Calculated properties

Q: What does r2SCAN give for Ti3V3C4 (#156)?
A: The lattice constant a is 3.008 Å, the lattice constant c is 14.51 Å, the density is 5.031 g/cm^3 and the mean nearest-neighbor separation is 2.048 Å.

Task: estimate the HSE06 result for InTaO4 (Cmcm) (-2.4% biaxial strain in the (001) plane).
Answer: lattice constant a 5.843 Å, unit-cell parameter b 8.718 Å, lattice constant c 6.845 Å, density 6.854 g/cm^3, mean nearest-neighbor separation 1.876 Å and shortest Ta–neighbor distance in the first coordination shell 1.805 Å

Q: What does r2SCAN give for W4ReMo3Sn4 (Amm2) (-1.5% biaxial strain in the (100) plane)?
A: The lattice constant a is 4.541 Å, the unit-cell parameter b is 4.431 Å, the lattice constant c is 21.66 Å, the density is 12.83 g/cm^3, the mean nearest-neighbor separation is 2.696 Å and the shortest Re–neighbor distance in the first coordination shell is 2.634 Å.

Q: What does r2SCAN give for rhombohedral Lu6MoO12 (uniaxial strain ∥ [0001]: -1%)?
A: The lattice constant a is 9.640 Å, the lattice constant c is 9.045 Å, the density is 9.155 g/cm^3, the mean nearest-neighbor separation is 2.068 Å, the shortest Mo–neighbor distance in the first coordination shell is 1.933 Å and the maximum first-shell bond length around molybdenum is 1.933 Å.
Experimentally, unstrained Lu6MoO12 (R-3) has a = 9.594, c = 9.127 Å (powder X-ray diffraction).

Task: estimate the r2SCAN result for Si2GeO6 (C222).
Answer: lattice constant a 5.119 Å, unit-cell parameter b 9.024 Å, lattice constant c 5.658 Å, density 2.856 g/cm^3 and mean nearest-neighbor separation 1.623 Å

Task: estimate the HSE06 result for zircon-type ScVO4 (I41/amd) (+1.5% biaxial strain in the (110) plane).
Answer: lattice constant a 6.781 Å, lattice constant c 6.202 Å, density 3.726 g/cm^3, mean nearest-neighbor separation 1.772 Å, shortest O–neighbor distance in the first coordination shell 1.699 Å and maximum first-shell bond length around oxygen 1.699 Å
Experimentally, unstrained ScVO4 (I41/amd) has a = 6.8, c = 6.153 Å (powder X-ray diffraction) and a density of 3600 kg/m³.

Task: estimate the PBEsol result for GdYO4 (#8).
Answer: lattice constant a 6.564 Å, unit-cell parameter b 3.825 Å, lattice constant c 6.208 Å, density 6.664 g/cm^3 and mean nearest-neighbor separation 1.993 Å

Task: estimate the r2SCAN result for HfZrTa4Mo2C6 (#6).
Answer: lattice constant a 5.415 Å, unit-cell parameter b 3.127 Å, lattice constant c 10.44 Å, density 11.99 g/cm^3, mean nearest-neighbor separation 2.197 Å and angle β between the conventional lattice vectors a and c 99.97 deg

Q: What does HSE06+D3 give for C11H8BrN3O (#2) (pressurized to 2 GPa)?
A: The lattice constant a is 5.665 Å, the unit-cell parameter b is 6.988 Å, the lattice constant c is 13.02 Å, the density is 2.004 g/cm^3, the mean nearest-neighbor separation is 1.176 Å and the shortest Br–neighbor distance in the first coordination shell is 1.877 Å.
When C11H8BrN3O (P-1) is measured, a = 5.84, b = 7.332, c = 13.336 Å (single crystal, 120 K, single-crystal X-ray diffraction, on the paper's own axes).

Q: What does r2SCAN give for Ba2LaTaO6 (C2/m) (-0.5% uniaxial strain along [100])?
A: The lattice constant a is 10.48 Å, the unit-cell parameter b is 6.099 Å, the lattice constant c is 6.163 Å, the density is 7.098 g/cm^3, the mean nearest-neighbor separation is 2.182 Å and the shortest La–neighbor distance in the first coordination shell is 2.383 Å.

Task: estimate the r2SCAN result for Al2PAs (#166).
Answer: lattice constant a 3.941 Å, lattice constant c 40.00 Å, density 2.960 g/cm^3 and mean nearest-neighbor separation 2.390 Å

Task: estimate the r2SCAN result for Ga5Al2P4Sb3 (#160) (-1.2% equibiaxial strain in (10-10)).
Answer: lattice constant a 4.083 Å, lattice constant c 69.30 Å, density 4.485 g/cm^3, mean nearest-neighbor separation 2.419 Å, shortest Sb–neighbor distance in the first coordination shell 2.557 Å and maximum first-shell bond length around antimony 2.632 Å

Q: What does PBEsol give for Ta2RuCo (#123)?
A: The lattice constant a is 3.067 Å, the lattice constant c is 6.263 Å, the density is 14.71 g/cm^3, the mean nearest-neighbor separation is 2.653 Å, the shortest Ru–neighbor distance in the first coordination shell is 2.722 Å and the maximum first-shell bond length around ruthenium is 3.131 Å.

Q: What does r2SCAN give for VCr2GaO6 (R3) (remark: not the ground state)?
A: The lattice constant a is 5.021 Å, the lattice constant c is 13.57 Å, the density is 5.393 g/cm^3 and the mean nearest-neighbor separation is 1.955 Å.

Q: What does PBE give for V5B2C2 (#194)?
A: The lattice constant a is 3.079 Å and the lattice constant c is 22.17 Å.

Task: estimate the r2SCAN result for K2CeAg2S4 (#12).
Answer: lattice constant a 14.95 Å, unit-cell parameter b 4.130 Å, lattice constant c 7.649 Å, density 4.229 g/cm^3, mean nearest-neighbor separation 2.719 Å and angle β between the conventional lattice vectors a and c 110.7 deg